Calculations on the (001) face of zinc metastannate (ZnSnO<sub>3</sub>) in No. 12 (thickness t = 5.8 Å) with DFT (PBE) yield an ionization energy of 7.6 eV.
Calculations on Hf<sub>2</sub>P<sub>3</sub>I<sub>3</sub> in No. 6 with r2SCAN+rVV10 yield an electronic DOS in a window of about ±0.4 eV centered on the Fermi energy of 0.202 states/eV per atom.
With LDA (VWN), we obtain for the (001) face of ordered W<sub>0.5</sub>Mo<sub>0.5</sub> in No. 74 (thickness t = 17.8 Å) an electronic DOS in a window of about ±0.2 eV centered on the Fermi energy of 0.646 states/eV per atom.
When TiSi2 (Fddd) is measured, the volume is 14.14 Å³/atom (diffraction). Calculations on C49-titanium disilicide with DFT (PBE) yield an atomic volume of 14 Å^3/atom.
Calculations on N at the C position in ordered Si<sub>1.5</sub>Ge<sub>0.5</sub>C in No. 119 (dopant: N, 10%) with DFT (PBE) yield an electronic DOS in a window of about ±0.4 eV centered on the Fermi energy of 0.237 states/eV per atom.
With DFT (r2SCAN), we obtain for Br at the Se position in MoSeTe in No. 187 (1/8 substitution) (remark: doubtful) a calculated largest energy gap near the Fermi level of 0.223 eV.
Calculations on the (10-10) face of Ga<sub>6</sub>AsP<sub>2</sub>Sb<sub>3</sub> in No. 157 (thickness t = 6.2 Å) with DFT (r2SCAN) (remark: doubtful: it includes the strain energy of another functional's geometry) yield a surface formation energy of 0.5 J/m2.
With PBE+D3, we obtain for Si at the Sb position (5-fold site) in Sb<sub>2</sub>SSeI<sub>2</sub> in No. 31 (1/8 substitution) a net spin magnetic moment per cell of 1 μ_B and a highest spin moment of any atom of 0.199 μ_B.
With DFT (PBEsol), we obtain for a neutral O interstitial in Na<sub>2</sub>CuF<sub>4</sub> in No. 14 (28-atom host supercell) a largest displacement magnitude among host-lattice atoms of 1.772 Å.
With hybrid DFT (HSE06), we obtain for a two-dimensional (2D) nanosheet of BiSb<sub>3</sub>Te<sub>6</sub> a calculated largest energy gap near the Fermi level of 1.080 eV and a calculated energy of the lowest unoccupied state relative to the highest occupied state of 1.080 eV.
With DFT (LDA), we obtain for a two-dimensional (2D) nanosheet of Bi<sub>3</sub>SbSe<sub>6</sub> a conduction band minimum below the vacuum level of 5.3 eV.
Calculations on a neutral S monovacancy in a sheet of Sb<sub>2</sub>STe<sub>2</sub> (35-atom host supercell) with HSEsol (remark: doubtful) yield an ionization energy of 5.3 eV.